DFT results

Formula	Symmetry	System	measured	Method	Remark	Result
brookite titanium dioxide	-	-	-	r2SCAN with independent particles and HSE06's gap, where absorption reaches 1 per μm	0.40 eV above the gap	optical absorption edge taken at α = 1 μm⁻¹ 4.31 eV
(211)-oriented tetragonal MnCo₈ surface	I4/mmm, no. 139	-	-	DFT (r2SCAN)	-	surface energy σ 2.58 J/m^2
(210)-oriented cubic KMgBO₃ surface	P2₁3, no. 198	-	-	DFT (r2SCAN)	-	surface energy σ 0.80 J/m^2
kagome Fe3Sn2	R-3m	-	net moment 1.18 μB/atom (roughly, at 5 K)	DFT (r2SCAN)	-	net spin moment 1.47 μB per atom
trigonal MgBe₂As₂	P3̄m1, no. 164	-	-	DFT (r2SCAN)	-	ρ_calc 4.02 g/cm^3; E_hull (compound itself excluded from the hull) -55 meV per atom; cohesive energy 3.45 eV per atom
orthorhombic Sr₅Bi₂Sb₂	Cmce, no. 64	-	-	DFT (r2SCAN)	-	volume 36.8 Å³ per atom
tetragonal Ba₂Ca₂Bi₂S	I4/mmm, no. 139	-	-	hybrid DFT (HSE06)	-	volume 36.5 Å³ per atom
orthorhombic Sr₃Cu₂O₅	Immm, no. 71	-	-	r2SCAN+U	-	ρ_calc 5.58 g/cm^3; E_hull (compound itself excluded from the hull) 4 meV per atom
orthorhombic Er₄O₄S₃	Amm2, no. 38	-	-	hybrid DFT (HSE06)	4f levels left out	calculated band gap E_g 3.02 eV
tetragonal CuInSiTe₄	I4̄, no. 82	-	-	hybrid DFT (HSE06)	-	calculated band gap E_g 1.75 eV
rhombohedral ordered Hg₀.₂Cd₀.₈Te	R3m, no. 160	-	Hg0.2Cd0.8Te (alloy, F-43m): band gap 1.05 eV (300 K, optical transmission)	hybrid DFT (HSE06)	-	calculated smallest direct gap 1.03 eV; calculated fundamental gap including spin–orbit effects 0.73 eV
Ti2V3C4	C2/m	(101) surface	-	DFT (r2SCAN)	-	surface energy σ 2.13 J/m^2
tetragonal SrMgBi₂	I4/mmm, no. 139	-	-	r2SCAN, with independent particles	-	k_film(248 nm) 2.64; index of refraction of the film at 248 nm 1.49
SrErZn4	P6/mmm	-	-	DFT (r2SCAN)	-	volume 21.9 Å³ per atom
orthorhombic NaBa₃Ti₅Ta₃O₂₁	Cmc2₁, no. 36	element: Ti	-	r2SCAN, harmonic	-	one-dimensional root-mean-square displacement of titanium at 298 K from r2SCAN 0.078 angstrom
pyrochlore yttrium pyrogermanate	Fd3̄m, no. 227	-	-	AMSET without the carriers' screening of phonons (r2SCAN's bands fitted to HSE06's, with spin-orbit coupling)	-	μ_e (AMSET, 900 K) 13 cm²/Vs; (S²σ)_max (n-type, T = 900 K, AMSET) 2.5 μW/(cm K²); S (AMSET, n_e = 10¹⁹ cm⁻³, T = 900 K) -280 uV/K; zT_max (n-type, 900 K, assumed κ_lat) 0.19; electron mobility μ_e at 900 K along the second-highest-mobility axis (AMSET) 13 cm²/Vs; electron POP scattering rate at 900 K (undoped crystal) 363.8 per ps
orthorhombic Na₃BeAlSi₂O₈	P2₁2₁2, no. 18	-	-	DFT (r2SCAN)	-	compression modulus 80 GPa
orthorhombic Ti₃Ta	Imm2, no. 44	-	-	DFT (r2SCAN)	-	shear modulus μ 39 GPa; Young's modulus of elasticity 107 GPa
trigonal CaCd₂P₂	P3̄m1, no. 164	-	density 4.87 g/cm³ (CaAl2Si2 type, X-ray density, X-ray diffraction)	DFT (r2SCAN)	-	ρ_calc 4.85 g/cm^3; E_hull (compound itself excluded from the hull) -102 meV per atom; cohesive energy 2.93 eV per atom
orthorhombic MnFeGaO₄	Imma, no. 74	-	-	HSE06, on the structure from r2SCAN+U	-	ion-clamped dielectric constant 4.51
trigonal Sc₂CoCuSn₂	P3m1, no. 156	-	-	DFT-PBEsol	-	compression modulus 103 GPa
Y3AlC	Pm-3m	-	-	DFT (r2SCAN)	-	daylight transmittance at a film thickness of 10 nm 24 %; negative of the ratio of the real to the imaginary part of the permittivity at 633 nm 0.00; reflectance at 633 nm 43 %; polarization contrast in reflectance at 633 nm 0 points; ⟨ε_2^inter⟩ (λ = 800–2500 nm) 17.4; mean absorption cross section per unit volume of a small sphere in water at wavelengths from 700 to 1350 nm 4.85 μm² per μm³
monoclinic Ca₂P₂Se₆	P2₁/c, no. 14	-	-	hybrid DFT (HSE06)	-	calculated band gap E_g 3.14 eV
orthorhombic Sc₃ZrN₄	Cmmm, no. 65	-	-	DFT (r2SCAN)	-	calculated band gap E_g 0.00 eV